Calculated properties

HSE06@PBE run on tetragonal SiS2 in I-42d finished: calculated Eg (direct) = 4.085 eV
PBEsol run on ordered KTa₀.₅Nb₀.₅O₃ in P4mm finished: calculated Eg (direct) = 2.376 eV
PBE run on ordered InCl₀.₅Br₀.₅ in Amm2 finished: calculated Eg (direct) = 1.559 eV
HSE06 run on zinc-blende indium nitride, at 4.5 GPa finished: calculated Eg (direct) = 0.530 eV [experiment: InN (zincblende, F-43m) at ambient pressure: band gap 0.61 eV (direct)]
HSE03 run on PbTiO₂S in Amm2, at 12 GPa finished: calculated Eg (direct) = 1.337 eV
PBE run on Li2TaNbS6 in R3, +2% biaxial strain in the (0001) plane, other dimensions held finished: calculated Eg (direct) = 1.079 eV
HSE06@PBE run on ordered MoSe₁.₅Te₀.₅ in P3m1, +0.75% uniaxial strain along [0001] finished: calculated Eg (direct) = 1.702 eV [experiment: MoSe1.5Te0.5 (alloy, P63/mmc): optical gap 1.42 eV (1 layer, photoluminescence peak)]
PBE run on thallium silver selenide (TlAg₃Se₂) in C2/m, -2.4% biaxial strain in the (001) plane, other dimensions held finished: calculated Eg (direct) = 0.524 eV
PBE0@PBE run on indium gallium oxide (InGaO₃) in P6₃/mmc finished: calculated Eg (direct) = 3.756 eV [experiment: InGaO3 (β-Ga2O3 type, C2/m): band gap 3.3 eV (approximate)]
HSE06@PBE run on sodium molybdate in Fd-3m finished: calculated Eg (direct) = 6.364 eV [experiment: optical gap 4.57 eV (absorption edge from [F(R)hv]^2 plot, UV-Vis diffuse reflectance)]
SCAN run on BiS2 in C2/m, +1.6% uniaxial strain along [100] finished: calculated Eg (direct) = 1.403 eV
PBEsol run on zinc-blende ZnS in F-43m, +0.5% biaxial strain in the (111) plane finished: calculated Eg (direct) = 2.018 eV [experiment: unstrained ZnS (zincblende, F-43m): band gap 3.66 eV (300 K, direct)]
HSE06 run on Ti2Se3S, sheet, +3% biaxial strain in its plane finished: calculated Eg (direct) = 1.711 eV
PBE run on ordered GeS₀.₅Se₀.₅ in Pmn2₁, +2.4% shear strain between [100] and [001] finished: calculated Eg (direct) = 1.151 eV [experiment: unstrained GeS0.5Se0.5 (alloy, Pnma): smallest direct gap 1.38 eV (polarised absorption and photoreflectance)]
HSE03 run on ordered Sn₀.₂₅Ge₀.₇₅O in Pm finished: calculated Eg (direct) = 2.201 eV
PBEsol run on hexagonal cadmium selenide, -1.6% biaxial strain in the (11-20) plane finished: calculated Eg (direct) = 0.530 eV [experiment: unstrained CdSe (P63mc): band gap 1.74 eV (300 K)]